DFT results

SevenNet-0 (machine-learned potential) gives mercury substituting for zinc in zinc diarsenide [P4$_3$2$_1$2] (substitution level 1/16) a substitution energy E$_{sub}$ of 0.54 eV. r2SCAN meta-GGA predicts that a (100)-oriented film of SnInZn$_2$Ba (roughly 9 angstroms thick, using the ordered phase's crystallographic axes) (remark: doubtful) has a D(E) averaged from about 0.2 eV below to about 0.2 eV above E$_F$ of 0.362 states/eV per atom. HSE06 hybrid DFT gives the (10-10) surface of YZrP2 [R-3m] (5.5 Å film) (remark: doubtful: it includes the strain energy of another functional's geometry) a surface energy of 2.00 J m⁻². HSE06 hybrid DFT predicts that RhMnAs [P6$_3$mc] has a D(E) averaged from about 0.2 eV below to about 0.2 eV above E$_F$ of 0.306 states/eV per atom, a near-E$_F$ spin polarization of 13.34 % and a maximum spin magnetic moment on a single atom of 4.106 μ_B. Experiment gives RhMnAs (P-62m) an ordered moment of 3.55 μB (for Mn, roughly, at 6 K, by neutron diffraction). r2SCAN meta-GGA gives a neutral tellurium vacancy (site 5 of 6) in ZnHgTe$_2$ [P1] (vs. pure elements, 24 atoms/cell) a defect formation enthalpy ΔH$_f$ of 1.26 eV. DFT (PBEsol) predicts that a (0001)-oriented AuCo$_2$Sc$_4$ surface [R$\bar{3}$m] (14.2 Å thick) has an E$_{vac}$ − E$_F$ of 2.75 eV. DFT (PBEsol) predicts that vanadium substituting for tantalum (next to 7 Mo and 7 Ta) in Mo$_2$Ta$_3$ [R$\bar{3}$m] (substitution level 1/21) has a D(E) averaged from about 0.4 eV below to about 0.4 eV above E$_F$ of 0.768 states/eV per atom. r2SCAN+D3(BJ) predicts that a sheet of Hf2S2SeTe [Pm] (1 layer) has an average distance from each atom to its closest neighbor of 2.612 angstrom, a thickness t measured between outermost atomic centres of 3.456 angstrom, a cell parameter a of 3.745 angstrom and a cell length b of 6.456 angstrom. GW (G0W0 from r2SCAN) predicts that a (11$\bar{2}$0)-oriented BiKSe$_2$ surface [R3m] (6.3 Å thick) has a calculated smallest valence-to-conduction band gap at the same k-point of 2.812 eV. In experiments on bulk BiKSe2 (alloy, Fm-3m), the band gap is 0.84 eV (diffuse reflectance). HSE12s predicts that a (1 1 0)-oriented Ni$_2$PdPt$_2$Fe$_5$ surface [Pmmm] (4.3 Å thick) (remark: doubtful: the cells may be in different spin or electronic states, so their differences needn't come from the stated change) has a magnetic moment of 2.02 μB per atom. HSE06 hybrid DFT gives Sb substituting for S (site 2 of 2) in Cd4S3Te [P-4m2] (1 in 12) (remark: doubtful) a calculated width of the largest electronic gap close to E$_F$ of 0.935 eV, a net spin magnetisation per cell of 1 μ_B and a maximum spin magnetic moment on a single atom of 0.407 μ_B. M05-2X predicts that rhodium substituting for indium in corundum-type indium oxide (substitution level 1/12) has a calculated E$_{gap}$ (HOMO-LUMO) of 5.828 eV.